Computed values

Calculations on ScTaO₄ in Cmmm ((100) in-plane biaxial strain of -1%) with HSE06 yield a calculated E_gap of 4.09 eV. Calculations on Al₉PtNi₂ in P4/mmm with LDA yield a N(E) within ~0.4 eV of EF of 0.433 states/eV per atom. Calculations on CsCu2Cl3 in Cmcm with r²SCAN yield a volume per atom of 26.3 Å^3/atom. As measured, it has a volume of 26.32 Å³/atom (diffraction). Calculations on Cr₂Te₃ in P3̄1c ((0001) in-plane biaxial strain of +1%) with PBEsol yield a volume per atom of 23.9 Å^3/atom. Measurements on unstrained Cr2Te3 (P-31c) find a volume of 24.27 Å³/atom (diffraction). Calculations on Pb₃ZrTi₂O₉ in Pmm2 ((001) in-plane biaxial strain of +2%) with PET-MAD-S 1.6 (machine-learned potential) yield a strain energy per atom of 6.606 meV atom⁻¹ and an average in-plane stress (σxx + σyy)/2 (tensile > 0) of 4.010 GPa. Calculations on TaNb₂P₃ in I4/mmm with SevenNet-l3i5 (machine-learned potential) (remark: doubtful: it relaxed to a cell whose proportions differ from the given one's by over 8%) yield a bulk elastic modulus of 139 GPa. With HSE06, we obtain for Sr₃BPO₃ in P6₃/mmc a calculated E_gap of 3.01 eV. With PBE+U, we obtain for Tl₂In₂V₂O₇ in P3̄m1 a volume per atom of 19.0 Å^3/atom. Calculations on MoWS₄ in P6̄m2 ((0001) in-plane biaxial strain of -1%) with optB88-vdW yield a calculated E_gap of 0.96 eV. When unstrained MoWS4 (alloy, P63/mmc) is measured, the band gap is 1.4 eV (photoluminescence at ambient conditions). Calculations on BaCaZr2O6 in Amm2 with PBEsol yield a lowest zone-centre optic mode frequency (negative when imaginary) of -97.14 cm^-1. Calculations on Zn₃HgTe₄ in P6₃mc with Stillinger-Weber (force field) yield a G_VRH of 19.16 GPa, a Young's modulus (Voigt–Reuss–Hill average) of 51.10 GPa, a stiffness matrix element C11 of 80.92 GPa, a stiffness matrix element C12 of 40.50 GPa, a stiffness matrix element C13 of 35.19 GPa and a stiffness matrix element C33 of 77.08 GPa. With PBE, we obtain for Au₂CuSn₃ in P6₃/mcm a lowest zone-centre optic mode frequency (negative when imaginary) of 39.29 cm^-1. With SevenNet-l3i5 (machine-learned potential), we obtain for Pb₂ZrHfO₆ in Cm a ΔHf of -2.50 eV/atom. Calculations on a sheet of ScGe₂SbS₅ (biaxially strained in plane by +1%) with PBEsol (remark: doubtful) yield an ionization energy of 6.50 eV. Calculations on TaAs₂ in C2/m ((010) biaxial strain, ε∥ = +1.6%, ε⊥ = 0) with PET-OMAD-S+D3(BJ) (machine-learned potential) (remark: without LO-TO splitting) yield a highest optical phonon frequency at Γ of 262 cm^-1. When unstrained TaAs2 (monoclinic, C2/m) is measured, the highest zone-centre phonon is 286.3 cm⁻¹ (single crystal, 10 K, polarized Raman scattering). Calculations on TiNbN₂ in P4/mmm with PBE yield a volume per atom of 10.4 Å^3/atom. Calculations on LiLaAg2 in P4/mmm with PET-OMAD-S (machine-learned potential) yield a stiffness matrix element C44 of 20.08 GPa, a polycrystalline Poisson's ratio ν (Hill average) of 0.343, a polycrystalline longitudinal sound velocity of 3.106 km/s, a shear sound speed (polycrystalline) of 1.520 km/s and a θD from the mean sound velocity of 178.9 K. Calculations on Ag₃CuAl₈ in C222 with MACE-MPA-0 (machine-learned potential) yield a volume per atom of 17.2 Å^3/atom. With B3LYP, we obtain for Cs₂AgYBr₆ in P4/mmm (P4/mmm chemical order, 33% hetero-pairs) a calculated E_gap of 1.71 eV. With LAK, we obtain for BiBr3 in P63/m a calculated E_gap of 3.22 eV. With r2SCAN+D4, we obtain for zinc blende InAs in F4̄3m a volume per atom of 28.2 Å^3/atom. When it is measured, the volume is 27.79 Å³/atom (diffraction). With PBE, we obtain for Ga3P2As in Imm2 (+1.2% uniaxial strain along [001]) a reciprocal of the direction-averaged inverse hole effective mass of 0.144 m₀, a strain energy per atom of 0.792 meV atom⁻¹ and an axial stress under uniaxial loading (tensile positive) of 1.070 GPa. Calculations on Rb₂ZnPtCl₆ in P3̄m1 with LDA (remark: doubtful: a missing or small moment may come from starting with too little spin, or none) yield a N(E) within ~0.2 eV of EF of 0.724 states/eV per atom. Calculations on CaCd₂P₂ in P3̄m1 with PET-OMAD-S (machine-learned potential) yield a lowest zone-centre optic mode frequency (negative when imaginary) of 75.13 cm^-1. Calculations on Ir₂Pt₂GeSi in P3m1 with PET-OMat-S (machine-learned potential) yield a lowest zone-centre optic mode frequency (negative when imaginary) of 85.22 cm^-1. With r²SCAN, we obtain for HfZr2N3 in P-3m1 an a-axis length of 3.168 Å, a lattice parameter c of 16.41 Å, a density ρ of 9.387 g cm⁻³, a mean nearest-neighbor separation of 2.277 Å, a minimum first-shell distance around N of 2.261 Å and a largest N–ligand distance in the first coordination shell of 2.302 Å. Calculations on Ge₂Si₃ in Cm (under an applied pressure of 1 GPa) with PBE yield an average electron effective mass of 0.23 m₀. Calculations on Sr₂TiRuO₆ in P4/mmm with TPSS yield a ΔHf of -2.54 eV/atom. With PBEsol, we obtain for KZnLaH₆ in P3m1 an average electron effective mass of 0.52 m₀. Calculations on Mo₂SSe₃ in P3̄m1 (P3̄m1 chemical order, 20% hetero-pairs) with rev-vdW-DF2 yield a calculated E_gap of 0.44 eV. With PBEsol, we obtain for NbCrGe in P3m1 a ΔHf of 0.22 eV/atom. Calculations on Sn2SSe in R-3m with MACE-MPA-0 (machine-learned potential) yield a volume per atom of 26.4 Å^3/atom.